Co2SiP5 (C2/m) was studied in r²SCAN, where its theoretical energy gap equals 0.00 eV.
Within r²SCAN+rVV10, a (101)-oriented surface of LiSrSb (Pnma) is found to have a surface energy of 0.77 J/m².
Within HSE06+D3, Mg5Te4Se (R3m) is found to have an average volume per atom of 23.6 A^3/atom.
Within r²SCAN, PdRhSe2S2 (Pca21) is found to have a bulk modulus B of 51 GPa.
Within r²SCAN, Ca16Si3Sb2Te7 (P1) is found to have a total magnetic moment per atom of 0.00 μB/atom.
A (0001)-oriented surface of AgFe(CO3)(SeO3) (R3) was studied in r²SCAN+U (remark: may be polar), where its surface energy equals 0.39 J/m².
TaVNi (Cmcm) was studied in r²SCAN, where its theoretical energy gap equals 0.00 eV.
CdAlBS4 (I-4) was studied in r²SCAN+rVV10, where its average volume per atom equals 20.2 A^3/atom.
LuYMg2O4F2 (R3m) was studied in HSE06+D3, where its theoretical smallest direct gap equals 5.32 eV and its density equals 5.54 g/cm3.
Within PBE0, cubic yttrium oxide fluoride (F-43m) is found to have a theoretical energy gap of 8.32 eV. When YOF (R-3m) is measured, the band gap is 7.2 eV (powder).
A (001)-oriented surface of Ni28Pt4Ge30BAs (P1) (slab: large) was studied in r²SCAN, where its adsorption energy of H2O calculated with the r²SCAN functional equals -0.50 eV, its adsorption energy of NH3 calculated with the r²SCAN functional equals -1.26 eV and its H2O adsorption energy minus NH3 adsorption energy with the r2SCAN meta-GGA functional equals 0.76 eV.
Within r²SCAN, a (010)-oriented surface of MnAuB (Cmcm) is found to have a surface energy of 1.45 J/m².
YRhZrRuTe2 (R3m) was studied in PBEsol, where its total magnetic moment per atom equals 0.00 μB/atom.
Within r²SCAN, a (010)-oriented surface of LaV3O9 (C2221) is found to have a surface energy of 0.38 J/m².
K5Pd7Sc5Te19 (P3m1) was studied in r²SCAN+rVV10, where its mean specific surface energy of the Wulff polyhedron equals 0.37 J/m², its proportion of the equilibrium particle surface occupied by the dominant facet type equals 60 %, its ECS flatness equals 2.78, its elongation of the Wulff shape equals 1, its sphericity of the equilibrium crystal shape equals 0.74 and its formation energy of a 5 nm nanoparticle equals -0.831 eV/atom.
Within G₀W₀@r²SCAN (with r²SCAN's spin-orbit coupling added), wurtzite aluminium arsenide (P63mc) is found to have a theoretical min. direct gap (G0W0, incl. SOC) of 2.81 eV and a theoretical energy difference between the lowest direct and fundamental quasiparticle gaps (G₀W₀ including spin–orbit coupling) of 0.14 eV.
Within HSE06+D3, TlIn2O3(OH)3 (Pnma) is found to have an average volume per atom of 10.6 A^3/atom.
CsTiV2W8Si22N44 (Pm) was studied in r²SCAN, where its maximum local magnetic moment equals 0.32 μB, its magnetization equals 0.00 T and its FM stabilisation energy against the most favourable competing order equals -10 meV per magnetic atom.
Within r²SCAN+U, Tl2Ba5Mn5(SO4)12 (P2) is found to have an average volume per atom of 14.4 A^3/atom.
Within r²SCAN, BaAl2C2 (I4/mcm) is found to have a total magnetic moment per atom of 0.00 μB/atom.
Within the Bethe-Salpeter equation (on r²SCAN's bands), CaSn3F12 (P-1) (gap: G0W0) is found to have a lowest singlet exciton binding energy from the Bethe–Salpeter equation of 1.301 eV, an E(first bright exciton) − E(S_1) of 0.000 meV, a splitting between the lowest singlet and the first non-dark singlet of 0.000 meV, a total oscillator strength of the lowest bright exciton of 1.35 per nm³, an oscillator strength f of the lowest-energy bright exciton, maximized over light polarization of 4.0 per nm³ and a ΔE_ST of 698.5 meV.
Within r²SCAN, Hf4Zr2SiN8 (I4/mmm) is found to have a total magnetic moment per atom of 0.00 μB/atom.
The (100) surface of YAg2Sn5Te8 (I4/mmm) was studied in the study of adsorption in HSE06 (starting from r²SCAN's structures), where its H adsorption energy (HSE06) equals -0.10 eV, its HSE06 adsorption energy of CO equals -0.16 eV and its HSE06 adsorption energy of H relative to that of CO equals 0.06 eV.
Within r²SCAN, Pt2PbTe (Pmmn) is found to have a density of 13.63 g/cm3, a cohesive energy E_c of 4.38 eV/atom and a density of states at the Fermi energy of 0.455 per eV per atom.
K2Y4(CN2)7 (C2/m) was studied in r²SCAN, where its density equals 3.21 g/cm3, its energy relative to competing phases equals 46 meV/atom and its cohesive energy E_c equals 5.99 eV/atom.
Within r²SCAN, Zr10Ni4Pt6In6Sb3Te (P1) is found to have a density of 9.35 g/cm3, an energy relative to competing phases of 17 meV/atom, a cohesive energy E_c of 5.35 eV/atom and a density of states at the Fermi energy of 0.38 per eV per atom.
V_Se^× in Sr2Ca5Zn2As2Se6 (P-3m1) was studied in r²SCAN+rVV10, where its vacancy-induced change in total magnetic moment equals 0.00 μB.
Within r²SCAN, HfGe2MoTe3O2F16 (C2) is found to have an ε_∞ (r2SCAN) of 3.17.
Within r²SCAN, BaLaGaTaN3 (Cmcm) is found to have an average volume per atom of 18.6 A^3/atom.
Within r²SCAN+rVV10, with faces that a learned potential relaxed and DFT didn't, Cs2MnSe2 (Pccm) is found to have a nanoparticle formation energy ΔE_f at a size of 5 nm, using slab models relaxed only with a machine-learned interatomic potential of -1.193 eV/atom.
Within r²SCAN+rVV10, Cs2Zn25Te26 (P-4m2) is found to have a shear modulus G of 24 GPa and a Young's modulus of 60 GPa.
Sr16Co7PdMo8O48 (P-1) was studied in r²SCAN+U, where its energy relative to competing phases equals 20 meV/atom.